DFT results

DFT-r2SCAN gives VScC2 in #166 an E_f of -0.57 eV per atom.
DD-r²SCANH predicts that BeMgS2 in #122 has a calculated band gap of 5.00 eV.
G0W0 from r²SCAN predicts that InY3O4Br2 in #123 (gap: G0W0) has a calculated lowest direct QP bandgap (G0W0, before subtracting the exciton binding energy) of 2.75 eV.
r²SCAN+rVV10 predicts that Bi2OSe2 in P4/nmm has an E_f of -0.74 eV per atom.
Boltzmann equation in PET-OMat, on a structure that the potential relaxed and DFT didn't predicts that VCuO2 in #166 (temperature: 300, grain: 50) has an isotropic average of the lattice thermal conductivity κl at 300 K from MLP-based BTE calculations of 16.55 W/(m·K), a highest principal lattice thermal conductivity at 300 K from the Peierls–Boltzmann equation with a machine-learned force field of 23.35 W/(m·K), a lattice thermal conductivity along the least conductive direction at 300 K (BTE, machine-learned potential) of 13.14 W/(m·K), a ratio of maximum to minimum directional lattice thermal conductivity at 300 K from the Boltzmann transport equation with a machine learning interatomic potential of 1.78, a mean phonon thermal conductivity κph at 300 K for isotopically pure material (Boltzmann transport, machine-learned force field) of 16.66 W/(m·K) and an average phonon linewidth as a percentage of frequency at 300 K from a BTE calculation with a machine learning potential (MLP) of 5.17 %.
DFT-r2SCAN gives CaTeO3 in #186 a volume per atom of 18.9 Å³ per atom. Experimentally, CaTeO3 (P-1) has a volume of 16.45 Å³/atom (275 K, diffraction).
HSE06 with spin-orbit coupling predicts that Mo8Hg3Se16 in #166 has a calculated band gap of 1.43 eV.
DFT-r2SCAN predicts that Pt2Pd3Ba8 in #12 has a net magnetization of 0.00 μB/atom.